Simulation summary

Zn$_{6}$TiO$_{8}$ (Fm-3m), -0.75% [111] uniaxial strain; r²SCAN+D3(BJ)-ATM; computed band gap E$_{g}$: 2.16 eV
Ti$_{2}$Si (I4/mcm); WC; computed band gap E$_{g}$: 0.00 eV
NaMgSb (F-43m); M08-HX; computed band gap E$_{g}$: 3.56 eV
TaZrMo$_{2}$P$_{4}$ (Pmm2), at the lattice parameters of TaNbMo$_{2}$P$_{4}$; PBEsol; computed band gap E$_{g}$: 0.00 eV
Y$_{3}$Ru$_{2}$In (P4/mmm), +2% (110) biaxial strain; BEEF-vdW; computed band gap E$_{g}$: 0.00 eV
tetragonal VIr; WC+SOC; computed band gap E$_{g}$: 0.00 eV
BiSeO (I4/mmm); HSE06; computed band gap E$_{g}$: 1.06 eV
VIrCo (P6$_{3}$/mmc), +0.75% (0001) biaxial strain; MS2; computed band gap E$_{g}$: 0.00 eV
Lu$_{2}$SnN (R-3m); LDA; computed band gap E$_{g}$: 0.00 eV
In$_{3}$GaNSb$_{3}$ (Pm); HSEsol; computed band gap E$_{g}$: 0.00 eV
InGaSe$_{2}$I$_{2}$ (Cm), +1.5% biaxial (010) strain at constant perpendicular cell length; HISS; computed band gap E$_{g}$: 2.46 eV
wurtzite-derived Mg$_{2}$PN$_{3}$, +1% (100) biaxial strain; HSE06; computed band gap E$_{g}$: 4.97 eV; vs lab value: unstrained Mg2PN3 (Cmc21): optical gap = 5.0 eV (at an unstated temperature, by diffuse reflectance spectroscopy)
Zr$_{2}$Al$_{3}$ (P4/m); LDA; computed band gap E$_{g}$: 0.00 eV
LiZn$_{2}$ScSe$_{4}$ (I-42m), at the lattice parameters of LiZn$_{2}$GaSe$_{4}$; r²SCAN; computed band gap E$_{g}$: 2.66 eV
NaBiHf$_{2}$O$_{6}$ (Imm2), [001] axis strained by +2%, remaining dimensions unchanged; HISS+SOC; computed band gap E$_{g}$: 4.59 eV
LiAg$_{2}$AlF$_{6}$ (Fm-3m); PBEsol+D3(BJ); computed band gap E$_{g}$: 1.97 eV
Ti$_{2}$Sn (P6$_{3}$/mmc), +3% (0001) biaxial strain; PBEsol; computed band gap E$_{g}$: 0.00 eV
CsRbHgGeSe$_{4}$ (I222); HSE06; computed band gap E$_{g}$: 2.58 eV
K$_{2}$PdClBr$_{3}$ (Amm2); RS-DDH; computed band gap E$_{g}$: 4.24 eV
Pb$_{2}$ZnSnSe$_{4}$ (P2/m), at the lattice parameters of Pb$_{2}$CdSnSe$_{4}$; rev-vdW-DF2; computed band gap E$_{g}$: 0.00 eV
Sc$_{2}$InAlN$_{4}$ (R-3m), +2% [0001] uniaxial strain; HLE17; computed band gap E$_{g}$: 1.78 eV
zinc-blende gallium antimonide (F-43m), +3% biaxial (110) strain at constant perpendicular cell length; MGGAC; computed band gap E$_{g}$: 0.93 eV; vs lab value: unstrained GaSb (F-43m): band gap = 0.67 eV (direct)
ZrSc$_{7}$Bi$_{4}$ (I-42m); HSE06; computed band gap E$_{g}$: 0.00 eV
B3 magnesium selenide, +2% (110) biaxial strain; HSE06; computed band gap E$_{g}$: 3.39 eV; vs lab value: unstrained MgSe (zincblende, F-43m): band gap = 4.0 eV